DFT results

monoclinic SnSbTe3 (P21/m, no. 11) | rVV10 | lowest optical phonon frequency at Γ (imaginary shown as negative): 33.73 cm-1
monoclinic Sr4ZnCuO6 (C2/m, no. 12) | r2SCAN | ρ: 5.415 g/cc | mean nearest-neighbour distance: 2.146 angstrom | lattice parameter a: 5.276 angstrom | unit-cell parameter b: 12.78 angstrom | cell parameter along the c axis: 5.275 angstrom | β (conventional cell): 97.25 degrees
orthorhombic V3Mn6Al2Ga (Immm, no. 71) | r2SCAN (remark: doubtful) | D(E) averaged from about 0.4 eV below to about 0.4 eV above EF: 0.450 states/eV per atom | spin polarization near the Fermi level: 11.16 % | highest zone-center phonon frequency of the computed cell: 339.7 cm-1 | highest spin moment of any atom: 3.398 μ_B | mixing energy relative to VMn2Ga and VMn2Al in the Fm-3m structure: 0.349 meV/atom
tetragonal NbCu3 (P4/nmm, no. 129) | PBEsol | calculated E_gap: 0.00 eV
trigonal TiWCrC3 (P3m1, no. 156) | PBEsol | elastic constant C13: 203.6 GPa | elastic constant C33: 479.2 GPa | elastic constant C44: 209.7 GPa | highest spin moment of any atom: 1.506 μ_B | polycrystalline Poisson's ratio ν (Hill average): 0.254 | longitudinal acoustic velocity (polycrystalline average): 7.583 km s⁻¹
Zr2TaSe4Te2 (P3m1) | rVV10 | D(E) averaged from about 0.2 eV below to about 0.2 eV above EF: 0.426 states/eV per atom | G_Hill: 21.50 GPa | Hill-averaged Young's modulus: 53.52 GPa | elastic constant C11: 91.77 GPa | elastic constant C12: 21.99 GPa | elastic constant C13: 14.54 GPa
tetragonal PbGe4C (I-4m2, no. 119), at a pressure of 3 GPa | r2SCAN | volume per atom: 20.6 Å^3/atom
rhombohedral BaMg3C4N8 (R-3m, no. 166) | r2SCAN | volume per atom: 12.9 Å^3/atom
tetragonal HfCoGe2 (P4/nmm, no. 129), +4.5% equibiaxial strain in (110) | HSE06 | volume per atom: 16.7 Å^3/atom
K2GaInO4 (P2/m) | PBEsol | G_Hill: 54.60 GPa | Hill-averaged Young's modulus: 139.8 GPa | polycrystalline Poisson's ratio ν (Hill average): 0.280 | longitudinal acoustic velocity (polycrystalline average): 5.910 km s⁻¹ | vt (polycrystal): 3.265 km s⁻¹
tetragonal ScPd2Au (P4/mmm, no. 123) | LDA | D(E) averaged from about 0.2 eV below to about 0.2 eV above EF: 0.191 states/eV per atom | avg. Fermi velocity vF: 3.768 10⁵ m/s
Ba2GeO4 (I4/mmm), -1% uniaxial strain along [001] | MACE-MPA-0 (machine-learned potential) | volume per atom: 15.4 Å^3/atom
monoclinic Ba2CuAgCd2S5 (Cm, no. 8), +0.75% equibiaxial strain in (001) | r²SCANh+SOC | calculated E_gap: 1.97 eV
monoclinic Rb2PbI4 (C2/m, no. 12) | HSE06 | calculated direct gap Eg,dir: 3.339 eV
trigonal Mg3Mn2HgSe6 (P3m1, no. 156) | MACE-MPA-0 (machine-learned potential) (remark: not the ground state) | bulk modulus K: 44 GPa
trigonal Sn2GeSi9 (P3m1, no. 156), -1.2% axial strain in the [0001] direction | LAK | D(E) averaged from about 0.4 eV below to about 0.4 eV above EF: 0.074 states/eV per atom | energy relative to the unstrained structure: 2.006 meV/atom | axial stress under uniaxial loading (tensile positive): -2.310 GPa
trigonal CsRbTeF6 (P3, no. 143), -0.5% equibiaxial strain in (0001) | r2SCAN | static relative permittivity: 7.9
rhombohedral AsGa3N4 (R3m, no. 160) | PBEsol | volume per atom: 12.4 Å^3/atom
D1a MoNi4, -1.5% equibiaxial strain in (001) | r2SCAN | volume per atom: 11.2 Å^3/atom [experiment: unstrained MoNi4 (I4/m): volume = 11.66 Å³/atom (diffraction)]
orthorhombic Al2BP3 (Imm2, no. 44), +1.5% equibiaxial strain in (001) | r2SCAN | volume per atom: 17.6 Å^3/atom
trigonal MgHgZnSe3 (P3m1, no. 156), -1% equibiaxial strain in (11-20) | PBEsol | energy relative to the unstrained structure: 1.319 meV/atom | half-trace of the in-plane stress tensor (compression negative): -0.815 GPa
hexagonal Au2Pd3In (P-6m2, no. 187) | SOGGA | volume per atom: 16.3 Å^3/atom
hexagonal ZrTiGe (P-62m, no. 189) | optB88-vdW | volume per atom: 18.3 Å^3/atom
orthorhombic Na2HgBrCl3 (Amm2, no. 38) | PET-OMAD-S+D3(BJ) (machine-learned potential) | G_Hill: 11.04 GPa | Hill-averaged Young's modulus: 28.12 GPa | highest zone-center phonon frequency of the computed cell: 215.7 cm-1 | mixing energy relative to Na2HgBr4 and Na2HgCl4 in the Cmmm structure: -11.41 meV/atom | polycrystalline Poisson's ratio ν (Hill average): 0.274 | longitudinal acoustic velocity (polycrystalline average): 2.879 km s⁻¹
tetragonal Rh3Zn2In (P4/mmm, no. 123) | rev-vdW-DF2 | calculated E_gap: 0.00 eV
Mo3WO8 (Pm-3m) | HSE06 | formation energy: -1.80 eV atom⁻¹
rhombohedral Zr2GaC (R-3m, no. 166) | PBEsol (remark: without LO-TO splitting) | maximum zone-center phonon frequency (no LO-TO splitting): 575 cm-1
Gd2Mn2Si5Ge (Amm2) | optB88-vdW+U | D(E) averaged from about 0.2 eV below to about 0.2 eV above EF: 0.545 states/eV per atom | spin polarization near the Fermi level: -5.97 % | highest spin moment of any atom: 6.888 μ_B
hexagonal LaIrGe (P63/mmc, no. 194) | PBEsol | intrinsic resistivity at 300 K: 71.5 μΩ·cm
cubic Ba2HfPtO6 (Fm-3m, no. 225) | PBEsol | formation energy: -2.54 eV atom⁻¹
HfTiN2 (Pmmn) | HSE06 | calculated E_gap: 0.00 eV
K2HfBr6 (C2/m) | GAM (remark: doubtful) | average electron effective mass: 1.94 m₀